Mn3(PO4)2 (P21/c); r²SCAN+U; volume: 12.1 Å³/atom; vs experiment: volume = 12.00 Å³/atom (diffraction)
triclinic ruthenium tetraphosphide, vacancy on the ruthenium sublattice (V_Ru), 2i site, fractional coordinates 0.06, 0.63, 0.33, growth regime where this defect forms most readily; r²SCAN with HSE06 band edges (remark: further charges may be stable); formation energy with Fermi level at valence band top (charge -1): 2.67 eV; formation energy with Fermi level at valence band top (charge -2): 3.93 eV